crystal & space group & case & method & remark & result & experimental value \\
\hline
Co2NiSi6 & Immm & (100)-oriented surface, 3.8 Å thick & GGA-PBE & - & mean distance to the nearest neighbour 2.296 Å; distance between the film's outermost nuclei 2.128 Å; shortest distance between two atoms 2.285 Å & - \\
TaNbP2 & P-6m2 & point defect Hf_Ta, 1 of 9 replaced & rSCAN & - & density of states within about 0.4 eV of the Fermi level 0.264 states/eV per atom & - \\
SnAsSe3 & - & sheet & GGA-PBEsol & - & ionization potential 5.19 eV & - \\
Ga4P2AsSb & R3m & - & GGA-PBEsol & without LO-TO splitting & highest zone-center phonon 350 cm-1 & - \\
LaPt2GeSi & P4/nmm & - & PW91 & - & density of states within about 0.4 eV of the Fermi level 0.518 states/eV per atom & - \\
Zr2SnPtS8 & C2/m & sheet, 2 layers & r²SCAN+D3(BJ) & doubtful & hole mass (harmonic mean over directions) 0.554 m_e & - \\
hafnium silicate (HfSiO4) & P63mc & - & MACE-MPA-0+D3(BJ) (machine-learned potential) & - & volume 23.3 Å³/atom & HfSiO4 (I41/amd): volume = 10.73 Å³/atom (diffraction) \\
WMoO6 & Pm & freestanding sheet, 1 ML & rev-vdW-DF2 & doubtful & ionization potential 8.40 eV & - \\
V4Fe4Bi3Sb & P-43m & - & SevenNet-0 (machine-learned potential) & - & volume 17.3 Å³/atom & - \\
wurtzite cadmium sulfide & - & (10-10)-oriented surface, 18.2 Å thick & PBE+D3 & doubtful: it includes the strain energy of another functional's geometry & surface energy 0.50 J/m2 & - \\
MoSSe & P-6m2 & neutral Mo vacancy (next to 6 S), 24-atom cell & SCAN & doubtful: the moment doesn't fit the electron count, so bands are partly filled on this k-mesh & net spin moment of the cell 2.708 μB; largest spin moment on one atom 0.243 μB & - \\
Ti4CrFe2Ni & R3m & (11-20)-oriented surface, 4.2 Å thick & r²SCAN+rVV10 & doubtful & work function 4.31 eV & - \\
KNaTe & Pnma & (001)-oriented surface, 4.7 Å thick & PBE0@PBE & - & electron affinity 0.90 eV & - \\
InGa2N3 & R3 & O substituting for N (site 3 of 4), 8.33% O & revPBE & - & calculated widest gap near the Fermi level 0.402 eV; calculated gap between filled and empty levels 0.000 eV & - \\
lithium iodate (LiIO3) & P63 & - & r²SCAN & - & electron effective mass 0.90 m_e & - \\
Pb3ZrHf2O9 & Amm2 & - & SCAN & doubtful: it includes the strain energy of another functional's geometry & formation energy -2.83 eV/atom & - \\